Benchmark for Nd2NiO4 (I4/mmm)

Volume. Calculations give 13.76 Å³/atom with SevenNet-0 (machine-learned potential), 13.96 Å³/atom with PET-OMat-S (machine-learned potential), 14.06 Å³/atom with rigid-ion Morse (force field), 13.03 Å³/atom with DFT (PBE), 12.9 Å³/atom with r2SCAN+U, 12.89 Å³/atom with DFT (r2SCAN) and 12.42 Å³/atom with DFT (PBEsol). In the lab it is 12.96 Å³/atom (diffraction).

Lattice constant a. Calculations give 3.828 Å with DFT (PBEsol) and 3.885 Å with DFT (PBE). Experiment gives 3.81 Å (K2MgF4 type) and 3.854 Å (diffraction).

Lattice constant c. Calculations give 12.09 Å with DFT (PBE) and 11.86 Å with DFT (PBEsol). Measurements give 12.31 Å (K2MgF4 type) and 12.214 Å (diffraction).